First-principles data

compound; symmetry; system; theory; remark; atomic volume [Å³ per atom]; experiment
rhombohedral KLaSSe; R3m, No. 160; -; r²SCANh; -; 30.7; -
monoclinic BaWAs3 (barium tungsten arsenide); C2/m, No. 12; pressurized to 1.5 GPa; HSE06; -; 27.7; -
Ca2MgPd2; Immm; -; HSE06; -; 23.1; -
CsCl-type CuPd; -; -; rMS-RPBEl; -; 13.2; volume = 13.34 Å³/atom (diffraction)
trigonal LaHfNi2Ge2 (lanthanum hafnium nickel germanide); P-3m1, No. 164; -; GGA-PBEsol; -; 17.7; -
hexagonal tricobalt nitride (Co3N); P-6m2, No. 187; -; PET-OMat-S (machine-learned potential); -; 9.6; -
β-YPS; C2/m, No. 12; biaxial ε∥ = -1%, (001) plane; GGA-PBEsol; -; 12.8; unstrained Y2Si2O7 (C2/m): volume = 12.91 Å³/atom (100 K, diffraction)
hexagonal Nb2Ga intermetallic; P-62m, No. 189; -; r²SCAN; -; 17.3; -
antiperovskite OSnSr3; -; uniaxial [001] strain of -1.6%; SCAN; -; 26.9; -
orthorhombic BiIn2S6Sb; Pmn2_1, No. 31; -; r²SCAN; -; 24.6; -
tetragonal RhCu2Al intermetallic; I4/mmm, No. 139; -; r²SCAN; -; 12.6; -
hexagonal ZrCuIn intermetallic; P6_3mc, No. 186; -; SevenNet-l3i5 (machine-learned potential); doubtful: it relaxed to a cell whose proportions differ from the given one's by over 8%; 19.0; -
cubic palladium ditelluride (PdTe2); Pa-3, No. 205; -; SOGGA; -; 23.3; PdTe2 (P-3m1): volume = 23.90 Å³/atom (113 K, diffraction)
monoclinic Ag3Cd2BiO6 (silver cadmium bismuth oxide); C2/m, No. 12; biaxial ε∥ = -2%, (010) plane; GGA-PBEsol; -; 15.3; -
rhombohedral F6SbSc; R-3, No. 148; -; r²SCAN; -; 16.9; -
orthorhombic Al3As2GaP2; Amm2, No. 38; uniaxial [100] strain of -0.8%; r²SCAN+D3(BJ); -; 21.3; -